First-principles data

Compound  Space group  Case  observed  Method  Remark  Result
MgLa2Co2  Cmmm  NSP calculation  -  PBEsol  -  DOS within ~0.4 eV of EF 1.297 states/eV per atom; energy difference ΔE relative to the calculation started from ferromagnetic (FM) order 2.87 meV per Co atom
Li2HgSiS2Se2  Fmm2  -  -  LDA  -  formation energy from the elements -0.84 eV per atom
C4H6N2Te2Ge  Pmmn  -  -  r2SCAN+D3(BJ)  -  longest Ge–neighbour distance in the first coordination sphere 1.919 angstrom
TiInSn  Cmcm  -  -  PET-MAD-S 1.6 (machine-learned potential)  -  Hill shear modulus 43.58 GPa; VRH Young's modulus 110.9 GPa; polycrystalline Poisson's ratio ν (Hill average) 0.273; isotropic aggregate VP 4.309 km s⁻¹; aggregate shear-wave velocity VS 2.408 km s⁻¹; elastic-constant Debye temperature TD 290.6 K
Al4Se4TeS  Pmm2  +1.5% equibiaxial strain in (100)  -  mBJ  doubtful  me* 0.32 m_0
Bi3SbV4O16  P2  -0.8% equibiaxial strain in (100)  -  r²SCAN  -  theoretical band gap 2.14 eV
NiAs-type magnesium telluride  P63/mmc  +2% [11-20] uniaxial strain, lateral dimensions fixed  unstrained MgTe (F-43m): band gap = 3.67 eV (2 K)  LC-ωPBE  -  theoretical band gap 5.75 eV
TiCr5Al2  P-4m2  with the lattice vectors of TiCr5Ga2  -  HSE06  -  DOS within ~0.2 eV of EF 0.362 states/eV per atom
NaAgGaAlO4  I-4  I-4 order with 100% unlike pairs  -  r²SCAN  -  lattice parameter along the a axis 5.025 angstrom; cell length c 8.149 angstrom; theoretical density 4.706 g/cm^3; average nearest-neighbour interatomic distance 1.921 angstrom
Mn5Co6Si  Immm  -  -  PBEsol+DMFT  -  largest long-lived d-shell local moment in the paramagnetic state 3.229 μ_B; largest unscreened (instantaneous) d-shell local moment 3.458 μ_B
Ag2CdZn3Ga2S8  P1  uniaxially strained by -3% along [010]  -  r²SCAN  -  me* 0.19 m_0
oxygen  Cmme  -  -  DD-RSH-CAM  -  theoretical band gap 1.84 eV
P4Ta2O11  P-1  -  -  HSE06  -  theoretical band gap 3.35 eV
YAu4Ga  Cmmm  -  -  PBEsol  -  cell volume per atom 19.1 Å³/atom
Y2TaNbSn2  P-4m2  -  -  PET-MAD-S 1.6 (machine-learned potential)  doubtful: the cell is unstable against strain in DFT  elastic constant C11 99.19 GPa; elastic constant C12 99.31 GPa; elastic constant C13 44.48 GPa; elastic constant C33 150.8 GPa; elastic constant C44 43.47 GPa
InScPt2Ga2  P-3m1  -  -  HSE06  doubtful: it includes the strain energy of another functional's geometry  formation energy from the elements -0.86 eV per atom